HfPt$_{3}$Si$_{4}$ [Pm], +0.8% [100] uniaxial strain / PBE / mean atomic volume: 16.4 Å³ per atom
NaLuBiI [P4/mmm] / MACE-MPA-0 (machine-learned potential) / mean atomic volume: 31.6 Å³ per atom
NbW$_{3}$Te$_{8}$ [P-6m2] / rev-vdW-DF2 / mean atomic volume: 26.0 Å³ per atom
TaNb2VO10 [Pm], -0.5% uniaxial strain along [100] / CHGNet 0.3.0 (machine-learned potential) / mean atomic volume: 14.0 Å³ per atom
SiGe3 [P-6m2], +2% uniaxial strain along [1-100] / LDA / mean atomic volume: 21.5 Å³ per atom
ordered Si$_{0.75}$Ge$_{0.25}$O$_{2}$ [P2] / MACE-MPA-0 (machine-learned potential) / mean atomic volume: 8.3 Å³ per atom
Nb$_{2}$HfN$_{3}$ [C2/m] / PBEsol / mean atomic volume: 10.8 Å³ per atom
Gd$_{2}$CuO$_{4}$ [I4/mmm] / r²SCAN / mean atomic volume: 12.8 Å³ per atom; vs experiment: volume 12.85 Å³/atom (diffraction)
fluorite-type NiSi$_{2}$ / PBE / mean atomic volume: 13.5 Å³ per atom; vs experiment: volume 13.17 Å³/atom (diffraction)
Cu2InGaS4 [I-4], -1% biaxial strain in the (001) plane / PBE / mean atomic volume: 20.3 Å³ per atom
Zn2SSe [P3m1] / Stillinger-Weber (force field) / mean atomic volume: 21.3 Å³ per atom
Sc$_{2}$BGe$_{2}$ [I4/mmm] / PBE / mean atomic volume: 19.1 Å³ per atom
ordered Sn$_{0.5}$Ge$_{0.5}$Te [Pm] / PBEsol / mean atomic volume: 28.7 Å³ per atom
Li$_{2}$CuAs [Fm-3m] / PBE / mean atomic volume: 13.8 Å³ per atom
LiPtIn$_{2}$ [Fm-3m] / MACE-MPA-0 (machine-learned potential) / mean atomic volume: 18.1 Å³ per atom
Ti$_{2}$Ga$_{2}$SnGe [P4mm] / PBEsol / mean atomic volume: 17.6 Å³ per atom